DFT results

| formula | space group | case | method | result | measured |
|---|---|---|---|---|---|
| hexagonal CsK₂ | #194 | - | PBE | calculated band gap 0.00 eV | - |
| Sr2CuTaO6 | R-3 | - | PBE | net magnetic moment μ 0.00 μB/atom | - |
| Sr2Fe3O3S2 | Pbam | - | r2SCAN | max. atomic moment 3.18 μB; net magnetization 0.00 T; ferromagnetic stabilization energy relative to the lowest competing magnetic order -64 meV per magnetic atom | ordered moment 3.6 μB (for Fe, 2 K, neutron powder diffraction) |
| double perovskite Pr₂MgIrO₆ | - | - | r2SCAN | formation energy -2.71 eV/atom | - |
| ZrAlB | Cmcm | - | r2SCAN | net magnetic moment μ 0.00 μB/atom | - |
| orthorhombic Mg₂TaN₃ | #36 | - | r2SCAN | density 5.70 g/cc; ΔE vs. competing phases 51 meV/atom; cohesive energy (E_coh) 5.56 eV/atom | - |
| rhombohedral ZrBrCl | #160 | - | r2SCAN+rVV10 | net magnetic moment μ 0.00 μB/atom | - |
| orthorhombic CsAgAu₂S₂ | #63 | - | r2SCAN+rVV10 | formation energy -0.45 eV/atom | - |
| Cs2AgSb | Cmcm | - | HSEsol | calculated lowest direct bandgap 1.68 eV; calculated band gap including spin-orbit coupling 1.67 eV; density 5.05 g/cc; ΔE vs. competing phases -25 meV/atom | - |
| Ni2Mn3F10 | C2/m | - | r2SCAN+U | density 4.34 g/cc | - |
| rhombohedral TiV(BO₃)₂ | #148 | - | r2SCAN | max. atomic moment 2.05 μB; net magnetization 0.38 T; ferromagnetic stabilization energy relative to the lowest competing magnetic order 17 meV per magnetic atom | - |
| orthorhombic Li₅Mn₃O₈ | #22 | - | r2SCAN+U | V/N 8.4 Å³/atom | - |
| cubic K₂NaFeF₆ | #225 | - | r2SCAN+U | V/N 14.3 Å³/atom | - |
| monoclinic RaSnSe₂ | #6 | spin polarisation off | vdW-DF-cx | V/N 31.9 Å³/atom | - |
| monoclinic Hg₂SbTe | #12 | - | r2SCAN | V/N 36.5 Å³/atom | - |
| tetragonal CsBS₂ | #140 | spin polarisation off | r2SCAN | density 2.57 g/cc; cohesive energy (E_coh) 4.18 eV/atom | - |